Simulation summary

[r2SCAN] ordered TiCo₂Ga₀.₅Al₀.₅ [#119] (remark: doubtful): density = 7.203 g/cm³, mean distance to the nearest neighbour = 2.511 Å, lattice constant a = 5.819 Å, lattice constant c = 11.66 Å
[r2SCAN] Ba3Sc2Cr2As2O5 [I4/mmm], -2% biaxial strain in the (100) plane: lattice constant c = 28.38 Å, density = 5.627 g/cm³, mean distance to the nearest neighbour = 2.336 Å, shortest distance from As to its first shell of neighbours = 2.517 Å, longest distance from As to its first shell of neighbours = 2.555 Å, strain normal to the (100) plane = 1.951 %
[LDA] As₂S₂Se [#166], -0.75% biaxial strain in the (0001) plane: electron effective mass = 0.17 electron masses
[PET-OMat-S (machine-learned potential)] PtPd2NiGe4 [Pm], +4.5% uniaxial strain along [001]: energy relative to the unstrained cell = 8.845 meV/atom, uniaxial stress, positive in tension = 3.935 GPa
[HSE06+D3(BJ)] cadmium(II) selenide [#225]: volume = 21.9 Å³ per atom; vs measured: CdSe (P63mc): volume 28.05 Å³/atom (diffraction)
[PBEsol] Fe3Ni [Cmmm]: magnetic moment = 1.89 μB per atom
[r2SCAN] Mg₃Zr₄Al [#123]: volume = 21.2 Å³ per atom
[r2SCAN] TaMo₃S₇Se [#156] (remark: doubtful: it includes the strain energy of another functional's geometry): formation energy = -1.01 eV per atom
[vdW-DF2] InAl₂N₂As [#156], on the lattice of GaAl2N2As: density of states within about 0.4 eV of the Fermi level = 0.222 states/eV per atom
[PBEsol] PbSiAs2 [P3m1]: density of states within about 0.2 eV of the Fermi level = 0.348 states/eV per atom, mean Fermi velocity = 6.607 10⁵ m/s
[r²SCAN+rVV10] Rb₃TaTe₄ [#217], +1.2% biaxial strain in the (001) plane: hole mass (harmonic mean over directions) = 0.894 m_e
[PET-OMat-S (machine-learned potential)] RuFe₃Zn₄ [#123]: volume = 13.1 Å³ per atom
[HSE06] PbTi₃O₇ [#11], -3% uniaxial strain along [100], other dimensions held: calculated smallest direct gap = 3.599 eV
[r²SCAN+rVV10] ordered Ge₀.₅Si₀.₅C [#160]: volume = 12.1 Å³ per atom
[PET-MAD-S 1.6 (machine-learned potential)] CdSb2 [P-3m1]: bulk modulus = 42 GPa
[rVV10] CO2-III [Cmce] (remark: without LO-TO splitting): highest zone-center phonon = 2294 cm⁻¹; vs measured: CO2 (alpha-CO2 (cubic), Pa-3): highest zone-centre phonon 2344 cm⁻¹ (film, 65 K, infrared transmission spectroscopy)